DFT results

## Ti3VSi4 (space group Pmmm, orthorhombic), -1.5% biaxial strain in the (010) plane
DFT-PBE results
lattice parameter along the a axis: 3.481 Å
lattice parameter b: 4.331 Å
cell parameter along the c axis: 7.446 Å
ρ: 4.540 g/cm^3
mean nearest-neighbor separation: 2.536 Å
smallest first-neighbour distance of vanadium: 2.517 Å

## ordered Sc0.5Al0.5N (space group R-3m, rhombohedral), +1% biaxial strain in the (10-10) plane
DFT-PBEsol results
reciprocal of the direction-averaged inverse hole effective mass: 0.485 mₑ
elastic strain energy: 2.908 meV atom⁻¹
average of the two in-plane principal stresses (tension taken as positive): 4.928 GPa

## CuZn4 (space group C2/m, monoclinic), +3% uniaxial strain along [100], other dimensions held
DFT-PBE results
mean nearest-neighbor separation: 2.638 Å
smallest first-neighbour distance of copper: 2.626 Å
distance from Cu to its farthest first-shell neighbor: 2.739 Å

## CLYC (Cs2LiYCl6), -2.4% uniaxial strain along [001], other dimensions held
DFT-PBE results
mean nearest-neighbor separation: 2.825 Å
smallest first-neighbour distance of chlorine: 2.547 Å
distance from Cl to its farthest first-shell neighbor: 2.666 Å

## NbWS4 (space group P-6m2, hexagonal), +1% biaxial strain in the (0001) plane
PBE+D3(BJ) results
remark: without LO-TO splitting
top zone-centre optical mode: 411 cm-1

## Sc3YB2N6 (space group Cm, monoclinic), -3% biaxial strain in the (100) plane
GLLB-SC results
remark: doubtful
reciprocal of the direction-averaged inverse hole effective mass: 1.778 mₑ

## PdMnSbBi (space group P3m1, trigonal), -0.75% biaxial strain in the (0001) plane
DFT-PBEsol results
net magnetization: 0.00 μB per atom

## HfTaNb2N4 (space group P4/mmm, tetragonal)
DFT-PBE results
N(E) within ~0.2 eV of EF: 0.432 states/eV per atom

## In3GaS4, sheet
DFT-PBEsol results
computed direct band gap: 2.068 eV

## cubic BAs (space group F-43m)
GW (G0W0 from PBE) results
computed energy band gap: 1.83 eV
measured: band gap 1.81 eV (cubic)

## Pt8Bi2Te (space group P4/mmm)
DFT-PBE results
N(E) within ~0.4 eV of EF: 0.424 states/eV per atom

## WCrS2Se2 (space group P3m1, trigonal), +3.38% shear strain between [11-20] and [0001]
HSE03 results
computed direct band gap: 0.759 eV

## MnCoNi2 (space group Pmm2), -1.5% biaxial strain in the (001) plane
MEAM (force field) results
elastic strain energy: 3.682 meV atom⁻¹
average of the two in-plane principal stresses (tension taken as positive): -3.563 GPa

## Hf2TaS5Se (space group Cm), +1.5% biaxial strain in the (001) plane
DFT (r2SCAN) results
N(E) within ~0.2 eV of EF: 0.293 states/eV per atom

## beta-AgI (space group P6_3mc, hexagonal)
HSE06@PBE results
computed direct band gap: 2.451 eV
measured: band gap 2.8 eV

## InGa2SbAs2 (space group P3m1)
DFT-PBEsol results
remark: doubtful
N(E) within ~0.2 eV of EF: 0.026 states/eV per atom

## WS2 (space group P63/mmc), at 3 GPa
PET-OMat-S (machine-learned potential) results
remark: doubtful: it includes the strain energy of another functional's geometry
enthalpy relative to the R3m phase: -3.56 meV atom⁻¹

## ZnHfF6 (space group Fm-3m, cubic)
DFT-PBE results
E_form: -3.26 eV per atom

## Si2CGe (space group P3m1), at 4 GPa
GFN1-xTB (tight binding) results
N(E) within ~0.4 eV of EF: 0.280 states/eV per atom

## ordered AgTa0.5Nb0.5O3 (space group R-3, rhombohedral)
SevenNet-l3i5 (machine-learned potential) results
Voigt–Reuss–Hill shear modulus: 60.23 GPa
VRH Young's modulus: 161.3 GPa
C11: 254.9 GPa
C12: 113.7 GPa
C13: 133.0 GPa
C33: 237.9 GPa

## ScAlO3 (space group R32), +1.5% uniaxial strain along [0001], other dimensions held
DFT-PBEsol results
mean nearest-neighbor separation: 1.965 Å
smallest first-neighbour distance of scandium: 2.017 Å
distance from Sc to its farthest first-shell neighbor: 2.202 Å

## Ru3IrCo3 (space group P3m1, trigonal)
PET-OMat-S (machine-learned potential) results
C44: 108.9 GPa

## CoMo2 (space group Fmmm, orthorhombic)
vdW-DF-cx results
bulk modulus: 280 GPa

## LaAs2 (space group Cmce, orthorhombic)
MACE-MPA-0 (machine-learned potential) results
E_form: -1.01 eV per atom